As2 Fe6 P1 (space group No. 38) by r2SCAN → maximum local magnetic moment 2.88 μB, J_s 0.00 T, Fermi-level spin polarization magnitude 0.0 %, E(lowest non-FM order) − E(FM) -43 meV per magnetic atom
C6 Co1 K2 N6 Na1 (space group No. 225), non-spin-polarized by r2SCAN+rVV10 → mass density 1.69 g/cm³, E_coh per atom 5.34 eV atom⁻¹
Cs3SbS2F4 (space group P1) by r2SCAN → net magnetization 0.00 μB/atom
iron(III) oxide (space group No. 1) by r2SCAN+U → cell volume per atom 10.9 Å^3/atom [observed: Fe2O3 (R-3c): volume = 10.06 Å³/atom (diffraction)]
Mn4FeOs (space group Cmmm) by r2SCAN (remark: the magnetic order is undecided) → net magnetization 0.00 μB/atom
cobalt dioxide (space group No. 62) by r2SCAN+rVV10 → mass density 5.62 g/cm³, E_coh per atom 4.72 eV atom⁻¹, total DOS at the Fermi energy 0.076 per eV per atom
Ga1 Lu3 O6 (space group No. 14) by HSE06 → calculated energy gap 6.15 eV
Fe1 Li1 Ni1 O3 (space group No. 160) by r2SCAN → formation energy from the elements -1.60 eV atom⁻¹
Cs1 F6 Ir1 Mg1 (space group No. 74), gap: HSE06, wavelength: 589, thickness: 500 by an independent-particle absorption spectrum (r2SCAN, shifted to HSE06's gap) → calculated absorption onset relative to the band gap 0.24 eV, polarization-dependent absorption edge shift 0.99 eV, abs. coeff. (589 nm) 0.00 per μm, theoretical maximum solar cell efficiency for a film 500 nm thick 0.0 %, n at 589 nm 1.59, optical anisotropy Δn (589 nm) 0.081
HfNiSi (space group Pnma) by r2SCAN → mass density 10.18 g/cm³, formation energy ΔE_cp relative to the most competing phases -45 meV atom⁻¹, E_coh per atom 6.14 eV atom⁻¹, total DOS at the Fermi energy 0.12 per eV per atom
β-vanadium(V) oxide by PBEsol, harmonic → lowest zone-centre optic phonon wavenumber calculated with PBEsol (negative when imaginary) 78 cm⁻¹, GGA-PBEsol frequency of the top Gamma-point phonon excluding the LO shift 1084 cm⁻¹, lowest phonon frequency at cell-doubling q-points (PBEsol, negative if imaginary) 16 cm⁻¹, highest phonon frequency calculated with PBEsol 1098 cm⁻¹ [observed: highest zone-centre phonon = 1017 cm⁻¹ (powder, Raman spectroscopy)]
Rb2U3O9 (space group Pmmm) by r2SCAN → net magnetization 0.00 μB/atom
PdAs2O6 (space group P-31m) by r2SCAN → net magnetization 0.00 μB/atom
Cr1 Li3 Mn1 P2 (space group No. 49) by r2SCAN → calculated energy gap 0.46 eV
Mn2Se3 (space group P-6m2) by r2SCAN → cell volume per atom 22.8 Å^3/atom
Bi1 Nb1 O6 Ra2 (space group No. 148) by HSE06 → formation energy from the elements -2.43 eV atom⁻¹
Ba2 Ni1 O5 Tl1 (space group No. 74) by r2SCAN+U → calculated energy gap 0.00 eV
BeCoF5 (space group P4/n) by r2SCAN → net magnetization 0.00 μB/atom
Ag1 F6 Pb1 (space group No. 2) by r2SCAN → cell volume per atom 15.3 Å^3/atom
LiI (space group Fddd) by PBE → net magnetization 0.00 μB/atom
stibnite (antimony sulfide) (space group No. 62) by r2SCAN → formation energy from the elements -0.30 eV atom⁻¹ [observed: formation enthalpy = -34.656 kcal/mol (antimonite, 298 K)]
RaBaHf2O6 (space group Fm-3m) by HSE06 → calculated energy gap 5.20 eV
Br1 Se2 Tl5 (space group No. 140) by HSE06+D3 → formation energy from the elements -0.51 eV atom⁻¹ [observed: formation enthalpy = -384.3 kJ/mol (298 K, EMF)]
Co15 Y2 Zn2 (space group No. 166) by r2SCAN → maximum local magnetic moment 1.90 μB, J_s 1.19 T, Fermi-level spin polarization magnitude 58 %
Cs3 Na2 O11 Os2 (space group No. 1) by r2SCAN → cell volume per atom 18.9 Å^3/atom
Nb1 Sn13 (space group No. 6) by r2SCAN → formation energy from the elements 0.10 eV atom⁻¹
K1 Nb2 O4 (space group No. 25) by r2SCAN → cell volume per atom 14.5 Å^3/atom
Ag1 La1 Zn3 (space group No. 63) by r2SCAN → mass density 7.30 g/cm³, E_coh per atom 2.56 eV atom⁻¹, total DOS at the Fermi energy 0.76 per eV per atom
Co1 Mn2 Mo1 O6 (space group No. 146) by r2SCAN+U → cell volume per atom 11.1 Å^3/atom
CaCl2 (space group Fm-3m) by r2SCAN+rVV10 (remark: without LO-TO splitting) → highest phonon wavenumber at q = 0 (without LO–TO splitting) 205 cm⁻¹
B2 Rh3 Sm1 (space group No. 191) by PBE → compression modulus 207 GPa
As1 Cl5 Mn4 (space group No. 12), transition: Néel by r2SCAN+U+rVV10 fit to orders, Monte Carlo → T_N from exchange constants fitted to spin-configuration energies 89 K